{"formula": "hcp iron", "case": "[1-100]–[11-20] shear strain: +1.12%", "xc": "DFT (PBE)", "mean density of states in a window of roughly ±0.2 eV centred on EF [states/eV per atom]": 1.138, "average vF [10⁵ m/s]": 3.915, "E(ε) − E(0) [meV per atom]": 0.737, "τ [GPa]": 2.046}
{"formula": "Co3 Ni1 Si4", "sg": "R3", "xc": "AM05", "mean density of states in a window of roughly ±0.2 eV centred on EF [states/eV per atom]": 0.392}
{"formula": "Ge2 Hf1 Si2 Ti1", "sg": "F222", "case": "-0.8% biaxial strain parallel to (010)", "xc": "DFT (PBEsol)", "volume [Å3/atom]": 15.8}
{"formula": "Al2 Ga1 In1 N4", "sg": "Ama2", "xc": "DFT (LDA)", "remark": "doubtful: it includes the strain energy of another functional's geometry", "formation energy [eV atom⁻¹]": -1.06}
{"formula": "S8 Sn1 Ta1 W2", "sg": "Pmm2", "xc": "SevenNet-0 (machine-learned potential)", "remark": "doubtful: it includes the strain energy of another functional's geometry", "formation energy [eV atom⁻¹]": -0.67}
{"formula": "InF3", "sg": "Pm-3m", "experimental value": "InF3 (R-3c): volume = 15.19 Å³/atom (diffraction)", "xc": "SCAN", "volume [Å3/atom]": 17.7}
{"formula": "Mo1 Nb1 O5", "sg": "Amm2", "case": "P = 4 GPa", "xc": "DFT (PBE)", "volume [Å3/atom]": 13.5}
{"formula": "Hf1 N4 Sn1 Zn2", "sg": "Pc", "case": "uniaxially strained by +1.5% along [010], zero transverse strain", "xc": "DFT (PBE)", "E(ε) − E(0) [meV per atom]": 2.051, "uniaxial normal stress (compression negative) [GPa]": 3.094}
{"formula": "VReS4", "case": "sheet", "xc": "DFT (LDA)", "conduction band minimum below the vacuum level [eV]": 4.53}
{"formula": "CdSnO3", "sg": "C2/m", "xc": "DFT (PBEsol)", "distance from tin to the closest atom in its first coordination shell [Å]": 1.968, "distance from Sn to its farthest first-shell neighbor [Å]": 2.218}
{"formula": "Ga3 Ni2", "sg": "P-3m1", "experimental value": "a = 4.05, c = 4.89 Å (D5_13)", "xc": "DFT (PBE)", "density ρ [g/cm³]": 7.661, "average nearest-neighbor distance [Å]": 2.453, "a-axis lattice constant [Å]": 4.072, "c lattice constant [Å]": 4.930, "average distance from the Ga site to the atoms in its nearest-neighbour shell [Å]": 2.647}
{"formula": "C2 Ge2 Sn1 Ti3", "sg": "P3m1", "xc": "SCAN", "mean density of states in a window of roughly ±0.2 eV centred on EF [states/eV per atom]": 0.422}
{"formula": "rock-salt germanium telluride", "experimental value": "volume = 27.16 Å³/atom (diffraction)", "xc": "r2SCAN+SOC", "volume [Å3/atom]": 26.7}
{"formula": "B2 Ba2 Ca1 O6", "sg": "C2/m", "xc": "DFT (PBEsol)", "distance from oxygen to the closest atom in its first coordination shell [Å]": 1.386, "distance from O to its farthest first-shell neighbor [Å]": 1.393}
{"formula": "Ge1 S4 Sb2", "case": "free-standing 2D crystal, uniaxial strain of +2.4% in the sheet plane, transverse to the shortest primitive vector", "xc": "rev-vdW-DF2", "average nearest-neighbor distance [Å]": 2.652, "z_max − z_min of the atomic positions [Å]": 9.961, "distance from sulfur to the closest atom in its first coordination shell [Å]": 2.502, "distance from S to its farthest first-shell neighbor [Å]": 2.899, "in-plane transverse strain [%]": -0.662}
{"formula": "S6 Ti1 Zr2", "case": "free-standing 2D crystal, ΔL/L0 = +2.4% along the in-plane direction orthogonal to a shortest lattice vector, other dimensions clamped", "xc": "DFT (PBEsol)", "ionization potential [eV]": 6.20}
{"formula": "Ge3 Ru6 Si3 Zr1", "sg": "P-6m2", "xc": "PET-OMat-S (machine-learned potential)", "formation energy [eV atom⁻¹]": -0.27}
{"formula": "ordered HgS0.5Se0.5", "sg": "P3m1", "case": "-2% biaxial strain parallel to (0001)", "xc": "DFT (PBE)", "remark": "without LO-TO splitting", "maximum zone-center phonon frequency (no LO-TO splitting) [cm^-1]": 233}
{"formula": "Li1 Rb5 S6", "sg": "Amm2", "xc": "SevenNet-0+D3(BJ) (machine-learned potential)", "remark": "doubtful: it relaxed to a cell whose proportions differ from the given one's by over 8%; without LO-TO splitting", "maximum zone-center phonon frequency (no LO-TO splitting) [cm^-1]": 486}
{"formula": "ordered ZnS0.5Se0.5", "sg": "P3m1", "xc": "GW (G0W0@PBE)", "calculated band gap [eV]": 2.44}
{"formula": "TiNbO4", "sg": "Cmmm", "case": "-3% biaxial strain in the (100) plane", "xc": "PET-OMAD-S (machine-learned potential)", "E(ε) − E(0) [meV per atom]": 37.72, "direction-averaged in-plane stress σip (positive for tension) [GPa]": -19.71}
{"formula": "C3 Si1", "sg": "P-4m2", "case": "+2% (001) biaxial strain, out-of-plane dimension fixed", "xc": "hybrid DFT (HSE06)", "calculated minimum direct band gap [eV]": 2.760}
{"formula": "Mg7V", "sg": "Fm-3m", "xc": "DFT (PBEsol)", "remark": "not the ground state", "net magnetization [μB per atom]": 0.34}
{"formula": "Ca1 O6 Sr1 Ta2", "sg": "I-42m", "case": "+1.5% biaxial strain parallel to (110)", "xc": "DFT (PBEsol)", "mean density of states in a window of roughly ±0.2 eV centred on EF [states/eV per atom]": 0.266, "E(ε) − E(0) [meV per atom]": 7.877, "direction-averaged in-plane stress σip (positive for tension) [GPa]": 6.464}